DFT results

1. SrAuAs in No. 187, +2.4% biaxial strain in the (0001) plane, other dimensions held: hybrid DFT (HSE06) density of states within about 0.2 eV of the Fermi level 0.030 states/eV per atom
2. Nb₃Cu₄ in No. 139: DFT (LDA) density of states within about 0.2 eV of the Fermi level 0.666 states/eV per atom
3. Zr3Pd2Cu in Cmmm, on the lattice of Zr3Co2Cu: optB88-vdW density of states within about 0.2 eV of the Fermi level 1.085 states/eV per atom
4. CrBiO₃ in No. 221, on the lattice of TiBiO3: DFT (LDA) density of states within about 0.2 eV of the Fermi level 0.268 states/eV per atom, spin polarisation near the Fermi level 67.40 %, largest spin moment on one atom 2.503 μB [expt.: unstrained CrBiO3 (C2/c): ordered moment = 2.55 μB (for Cr, by neutron diffraction)]
5. HfAuZn₄ in No. 191, -0.8% uniaxial strain along [0001]: hybrid DFT (HSE06) density of states within about 0.2 eV of the Fermi level 0.284 states/eV per atom
6. TiAgPtAl in I-4m2: SOGGA11 density of states within about 0.2 eV of the Fermi level 0.447 states/eV per atom, mean Fermi velocity 2.813 10⁵ m/s
7. FeSnSi2 in Cmcm, on the lattice of FeAlSi2: DFT (r2SCAN) density of states within about 0.2 eV of the Fermi level 0.375 states/eV per atom
8. L21 Ni₂CuSn: DFT (r2SCAN) density of states within about 0.2 eV of the Fermi level 0.518 states/eV per atom, mean Fermi velocity 6.482 10⁵ m/s
9. CaLaAlSn in No. 38: SG4 density of states within about 0.2 eV of the Fermi level 0.611 states/eV per atom, mean Fermi velocity 2.946 10⁵ m/s
10. Zr₂MoAu in No. 123: DFT (LDA) density of states within about 0.2 eV of the Fermi level 0.771 states/eV per atom, mean Fermi velocity 4.029 10⁵ m/s
11. Fe₅PtPdNi in No. 38: DFT (r2SCAN) density of states within about 0.2 eV of the Fermi level 0.680 states/eV per atom, spin polarisation near the Fermi level -61.65 %, largest spin moment on one atom 2.995 μB
12. MoAg₄ in No. 87: DFT (PBEsol) density of states within about 0.2 eV of the Fermi level 0.590 states/eV per atom, spin polarisation near the Fermi level 61.47 %, largest spin moment on one atom 1.864 μB
13. PtCoO₂ in No. 166, +1.5% uniaxial strain along [0001]: WC density of states within about 0.2 eV of the Fermi level 0.226 states/eV per atom, mean Fermi velocity 5.147 10⁵ m/s
14. Ta₂Cu₃ in No. 139: DFT (r2SCAN) density of states within about 0.2 eV of the Fermi level 0.789 states/eV per atom
15. MgTaCo₄Ga₂ in No. 123: OFR2 density of states within about 0.2 eV of the Fermi level 0.514 states/eV per atom, spin polarisation near the Fermi level 65.49 %, largest spin moment on one atom 0.420 μB
16. KS (dipotassium disulfide) in No. 225: DFT (r2SCAN) density of states within about 0.2 eV of the Fermi level 3.635 states/eV per atom, mean Fermi velocity 1.101 10⁵ m/s, energy relative to the P-62m structure 716.4 meV/atom